Formula	Space group	Theory	Atomic volume [Å^3/atom]	experimental value
CeCuSe2	P2_1/c	DFT-r2SCAN	22.8	volume 22.62 Å³/atom (diffraction)